DFT results

We ran DFT-PBE on monoclinic InGaAlAs3 (Cm) and found that its K0 is 58 GPa.
When neutral V_Co in tetragonal Co2ZrSi2 (I4/mmm) (25-atom cell) is calculated with DFT-PBEsol, the mean outward relaxation of the nearest neighbours around the defect is -0.251 angstrom and the largest displacement magnitude among host-lattice atoms is 0.253 angstrom.
When a 2D sheet of 3R-MoTe2 (4 layers) is calculated with DFT (LDA), the cleavage energy is 0.24 J/m2.
We ran DFT-r2SCAN on the (0001) surface of 4H-Ag (P63/mmc) (16.9 Å film) (remark: doubtful: it includes the strain energy of another functional's geometry) and found that its surface energy σ is 0.89 J/m2. In the lab, Ag (Fm-3m) shows a mean surface energy of 1.14 J/m² (crystal-vapor).
We ran AM05 on the (11-20) surface of CaMgTe2 (P3m1) (9.5 Å film) (remark: doubtful: it includes the strain energy of another functional's geometry) and found that its surface energy σ is 0.25 J/m2.
We ran PET-OMat-S (machine-learned potential) on the (0001) face of rhombohedral ordered W0.25Mo0.75 (R-3m) (4.6 Å film) and found that its surface energy σ is 3.12 J/m2.
We ran HSEsol on the (100) face of tetragonal ordered Ge0.5Si0.5O2 (P-421m) (8.6 Å film) and found that its calculated E_gap is 4.88 eV.
When the (11-20) face of δ-WN (P-6m2) (10.0 Å film) is calculated with PW91, the electronic density of states near the Fermi level (within about 0.2 eV) is 0.457 states/eV per atom.
We ran AM05 on neutral P_B (next to 3 N and 1 P) in rhombohedral B2NP (R3m) (28-atom cell, from the pure elements) (remark: doubtful: it includes the strain energy of another functional's geometry) and found that its formation energy E_f is 1.94 eV.
We ran DFT-PBE on HfZrSn2Si4O16 (P-4m2) and found that its formation enthalpy is -2.62 eV per atom.
When the (11-20) face of trigonal ordered CdSe0.5Te0.5 (P3m1) (4.4 Å film) is calculated with DFT-PBE, the E_vac − E_CBM is 3.26 eV.
When Sn_Bi in beta-Bi2Pd (under -1.2% of biaxial strain in the (001) plane, 1 in 18) is calculated with PBE+D3(BJ), the electronic density of states near the Fermi level (within about 0.4 eV) is 0.379 states/eV per atom.
When the (110) surface of C (Fd-3m) (8.8 Å film, hydrogen-capped) is calculated with r²SCAN+D3(BJ)-ATM, the E_vac − E_CBM is 0.62 eV.
We ran HSE06@PBE on a 2D sheet of monoclinic ordered W0.5Mo0.5O3 (Pm) (2 layers) and found that its calculated minimum direct band gap is 3.319 eV.
We ran DFT-HSE06 on the (11-20) face of trigonal ordered Cd0.5Hg0.5Te (P3m1) (11.5 Å film) and found that its calculated E_gap is 1.58 eV.
We ran DFT-PBE on orthorhombic TaNb2CN2 (Immm) and found that its unit cell dimension a is 3.138 angstrom, its length of lattice vector b is 4.439 angstrom and its unit-cell parameter c is 9.457 angstrom.
We ran DFT-r2SCAN on neutral V_Al (site 1 of 3) in rhombohedral LuAl3O6 (R3) (40-atom cell) and found that its M_tot per cell is 3 μ_B and its largest on-site spin moment is 0.478 μ_B.
When a slab model of the (0001) surface of Re3Ni (about 9 Å thick, with Co for the outermost Ni) is calculated with PW91, the workfunction is 4.92 eV.
We ran DFT-PBEsol on the (0001) face of hexagonal WRh3 (P63/mmc) (8.8 Å film) and found that its workfunction is 5.20 eV.
We ran DFT-PBEsol on As_Si in fluorite-type CoSi2 (1 in 16) and found that its energy of substitution is 0.80 eV.
We ran PBE+D3(BJ) on P_S (site 5 of 6) in trigonal Mo4S6SeTe (P3m1) (1 in 18) and found that its unit cell dimension a is 3.209 angstrom, its unit-cell parameter c is 24.42 angstrom, its average bond length at the dopant site (3 nearest neighbors) is 2.430 angstrom and its relative change in volume per atom is -0.642 %.
When ZnSiCS (R3m) is calculated with DFT-PBE, the electronic density of states near the Fermi level (within about 0.4 eV) is 0.218 states/eV per atom.
When the (11-20) face of rhombohedral Hf2ZrCN (R3m) (4.9 Å film) is calculated with DFT-r2SCAN, the avg. NN distance rNN is 2.113 angstrom, the slab thickness between the outermost nuclei is 3.265 angstrom and the closest atom–atom distance is 1.990 angstrom.
We ran PBE0@PBE on the (001) surface of LaNbO4 (I41/a) (8.6 Å film) and found that its calculated E_gap is 6.70 eV. Experiment gives bulk LaNbO4 (monoclinic fergusonite, C2/c) a band gap of 4.35 eV (powder, UV-vis diffuse reflectance).
When a 2D sheet of hexagonal WSeTe (P63mc) (1 layer) is calculated with rev-vdW-DF2, the hole eff. mass (directional harmonic avg.) is 0.543 m_0.
When vanadium substituting for tungsten (site 1 of 4) in trigonal ordered WS0.25Se1.75 (P3m1) (1 in 12) is calculated with DFT-PBE (remark: doubtful), the M_tot per cell is 0.192 μ_B and the largest on-site spin moment is 0.144 μ_B.
We ran revPBE on Sb substituting for S (site 1 of 3) in ZnS (R3m) (1 in 12) (remark: doubtful: it includes the strain energy of another functional's geometry) and found that its energy of substitution is 2.90 eV.
When a neutral Ba interstitial in BaFe2Al9 (P6/mmm) (24-atom cell, from the pure elements) is calculated with PET-OMat-S (machine-learned potential), the formation energy E_f is 5.04 eV.
We ran DFT-r2SCAN on a neutral N interstitial in TaW (Cmmm) (32-atom cell, W-rich) and found that its formation energy E_f is -1.22 eV.
When the (010) face of monoclinic NaLiY2Se4 (C2/m) (8.1 Å film) is calculated with DFT-PBEsol, the E_vac − E_CBM is 3.02 eV.
We ran PET-OMat-S (machine-learned potential) on neutral V_Si in FeB-type HfSi (32-atom cell, Hf-rich) and found that its formation energy E_f is 0.55 eV.
When the (11-20) surface of Cs2O (R-3m) (10.7 Å film) is calculated with DFT-HSE06, the VBM depth below vacuum is 2.71 eV.